Simulation summary

1. O2 Sn1 (P6$_{2}$22, hexagonal): PET-MAD-S 1.6 (machine-learned potential) V/N 23 A^3/atom; vs observed: O2 Sn1 (P42/mnm): volume 11.97 Å³/atom (diffraction)
2. Cr6 Er1 In6 (Cmmm, orthorhombic): PBE V/N 20 A^3/atom
3. L12 PtNi$_{3}$: PBE V/N 12 A^3/atom
4. tetradymite-type Sb$_{2}$SeTe$_{2}$: LDA V/N 29 A^3/atom; vs observed: volume 30.32 Å³/atom (302 K, diffraction)
5. Ba1 Fe2 I2 P2 (Immm, orthorhombic), FM state: PBEsol V/N 26 A^3/atom
6. O2 Pb1 Zn1 (P4mm, tetragonal), +2% strain applied along the [100] axis: rev-vdW-DF2 V/N 16 A^3/atom
7. Ge2 Mo1 Ti1 (P$\bar{6}$m2, hexagonal), (0001) plane strained biaxially by +1.6%: r2SCAN V/N 16 A^3/atom
8. Ni1 Ta2 (Fm$\bar{3}$m, cubic): PBE+rVV10L V/N 17 A^3/atom; vs observed: Ni1 Ta2 (I4/mcm): volume 15.55 Å³/atom (diffraction)